orthorhombic CoMo₃ in Immm, -0.5% axial strain in the [001] direction / PBEsol / mean density of states in a window of roughly ±0.2 eV centred on EF 1.082 states/eV per atom / average electron speed at the Fermi level 3.410 10⁵ m/s / spin polarization ratio near the Fermi energy -25.39 % / largest on-site spin moment 1.047 Bohr magnetons / ΔE vs. the undeformed cell 0.277 meV/atom / σ (uniaxial, tension positive) -1.071 GPa
cubic Ti₂WZn in Fm3̄m / HSE06 / mean density of states in a window of roughly ±0.2 eV centred on EF 0.700 states/eV per atom / average electron speed at the Fermi level 4.003 10⁵ m/s
tetragonal BaCuGa in P4/nmm, at the lattice parameters of BaPdGa / HISS / mean density of states in a window of roughly ±0.2 eV centred on EF 0.763 states/eV per atom
orthorhombic Zn₃Ag in Cmmm / PBEsol / mean density of states in a window of roughly ±0.2 eV centred on EF 0.253 states/eV per atom / average electron speed at the Fermi level 10.76 10⁵ m/s
hexagonal YScB₄ in P6/mmm / HSE12 / mean density of states in a window of roughly ±0.2 eV centred on EF 0.205 states/eV per atom / Hill-averaged shear modulus GH 192.9 GPa / VRH-averaged elastic modulus E 430.4 GPa / c11 463.9 GPa / c12 42.71 GPa / c13 67.74 GPa
ZrZnSi in P-6m2 / HSE06 / mean density of states in a window of roughly ±0.2 eV centred on EF 0.122 states/eV per atom
cubic Sc₆Al₂O in Fm3̄m / r2SCAN+rVV10 / mean density of states in a window of roughly ±0.2 eV centred on EF 1.000 states/eV per atom
tetragonal Ni₆SiSb in P4/mmm / HSE06 / mean density of states in a window of roughly ±0.2 eV centred on EF 0.303 states/eV per atom / Hill-averaged shear modulus GH 83.90 GPa / VRH-averaged elastic modulus E 221.8 GPa / c11 300.2 GPa / c12 156.6 GPa / c13 163.4 GPa
rhombohedral SnGe₅Pb₂ in R3m / MS-PBEl / mean density of states in a window of roughly ±0.2 eV centred on EF 0.275 states/eV per atom
orthorhombic PdNiSi₂ in Pmn2₁, at the lattice parameters of CoNiSi₂ / r2SCAN / mean density of states in a window of roughly ±0.2 eV centred on EF 0.252 states/eV per atom
tetragonal Ca₂LaNi in P4mm / PBEsol / mean density of states in a window of roughly ±0.2 eV centred on EF 0.981 states/eV per atom / average electron speed at the Fermi level 2.444 10⁵ m/s / Hill-averaged shear modulus GH 13.23 GPa / VRH-averaged elastic modulus E 34.69 GPa / c11 71.56 GPa / c12 12.12 GPa
orthorhombic BaAuZn₂Ga in Imm2, pressure: 2 GPa / HISS+SOC / mean density of states in a window of roughly ±0.2 eV centred on EF 0.370 states/eV per atom
tetragonal PdPt₅Cu₂ in I4/mmm / HSE12s / mean density of states in a window of roughly ±0.2 eV centred on EF 0.597 states/eV per atom
tetragonal Ti₂Ni in I4/mmm / r2SCAN / mean density of states in a window of roughly ±0.2 eV centred on EF 0.703 states/eV per atom / average electron speed at the Fermi level 3.726 10⁵ m/s / polarization-averaged intraband plasma energy 4.509 eV / unscreened plasma energy in the basal plane 4.747 eV / unscreened plasma frequency along c 3.991 eV / product of resistivity and electron mean free path, averaged over directions 10.17 10⁻¹⁶ Ω m²
WPd2 in Immm, +3% biaxial strain in the (001) plane / HSE06 / mean density of states in a window of roughly ±0.2 eV centred on EF 0.439 states/eV per atom / average electron speed at the Fermi level 6.618 10⁵ m/s / ΔE vs. the undeformed cell 40.47 meV/atom / direction-averaged in-plane stress σip (positive for tension) 13.87 GPa
tetragonal ZrTiCo₂Cu₂In₂ in P4̄m2, biaxial ε∥ = +0.8%, (110) plane / r2SCAN+SOC / mean density of states in a window of roughly ±0.2 eV centred on EF 0.884 states/eV per atom / ΔE vs. the undeformed cell 0.950 meV/atom / direction-averaged in-plane stress σip (positive for tension) 1.344 GPa
trigonal VMoC in P31m / r2SCAN / mean density of states in a window of roughly ±0.2 eV centred on EF 0.562 states/eV per atom
Ca2HgPb in Fm-3m, on the lattice of Ca2HgGe / r2SCAN-L / mean density of states in a window of roughly ±0.2 eV centred on EF 0.193 states/eV per atom / average electron speed at the Fermi level 4.701 10⁵ m/s
Zr6AlO in R-3 / r2SCAN+D3(BJ) / mean density of states in a window of roughly ±0.2 eV centred on EF 0.808 states/eV per atom
tetragonal Sr₄As₂N in I4/mmm, at the lattice parameters of Sr₄Au₂N / PBEsol / mean density of states in a window of roughly ±0.2 eV centred on EF 0.730 states/eV per atom
triclinic Mg₃Hf₄Zr₂ in P1̄, pressure: 3 GPa / HISS / mean density of states in a window of roughly ±0.2 eV centred on EF 0.370 states/eV per atom
orthorhombic LaYRu₂Co₂B₄ in C222, +1.5% [100] uniaxial strain, lateral dimensions fixed / PBEsol / mean density of states in a window of roughly ±0.2 eV centred on EF 0.275 states/eV per atom / ΔE vs. the undeformed cell 3.003 meV/atom / σ (uniaxial, tension positive) 4.878 GPa
Ti3Pd5 in P4/mmm, -1.5% biaxial strain in the (001) plane / PBEsol / mean density of states in a window of roughly ±0.2 eV centred on EF 0.736 states/eV per atom / ΔE vs. the undeformed cell 5.876 meV/atom / direction-averaged in-plane stress σip (positive for tension) -3.995 GPa
AlB2-type chromium diboride, biaxial ε∥ = +1.5%, (112̄0) plane / LDA / mean density of states in a window of roughly ±0.2 eV centred on EF 0.839 states/eV per atom / average electron speed at the Fermi level 2.672 10⁵ m/s / spin polarization ratio near the Fermi energy 44.61 % / largest on-site spin moment 0.940 Bohr magnetons [observed: unstrained CrB2 (hexagonal C32 (AlB2-type), P6/mmm): ordered moment = 0.5 μB (single crystal, for Cr, neutron scattering)]
MoPdNi2Ge2 in P4mm, -0.5% uniaxial strain along [001] / AM05 / mean density of states in a window of roughly ±0.2 eV centred on EF 0.855 states/eV per atom
tetragonal CaPtGeSi₂ in I4mm / HSE03 / mean density of states in a window of roughly ±0.2 eV centred on EF 0.246 states/eV per atom
hexagonal ScAlSi in P6̄2m / SG4 / mean density of states in a window of roughly ±0.2 eV centred on EF 0.428 states/eV per atom
monoclinic PdAu₄Sn in C2/m, biaxial ε∥ = +1.5%, (010) plane / BEEF-vdW / mean density of states in a window of roughly ±0.2 eV centred on EF 0.363 states/eV per atom
hexagonal TaNi₆Cu in P6̄m2 / PBEsol / mean density of states in a window of roughly ±0.2 eV centred on EF 0.982 states/eV per atom / Hill-averaged shear modulus GH 82.61 GPa / VRH-averaged elastic modulus E 221.1 GPa / c11 344.7 GPa / c12 183.8 GPa / c13 148.2 GPa
hexagonal BaPdP in P6₃/mmc, at the lattice parameters of BaCuP / vdW-DF3-opt2 / mean density of states in a window of roughly ±0.2 eV centred on EF 0.683 states/eV per atom
tetragonal Ba₂As in I4/mmm, (100)-plane biaxial strain: +3%, cell clamped out of plane / MS-B86bl / mean density of states in a window of roughly ±0.2 eV centred on EF 0.533 states/eV per atom
rhombohedral Ta₂PtAl₃ in R3̄m / HSE06 / mean density of states in a window of roughly ±0.2 eV centred on EF 0.341 states/eV per atom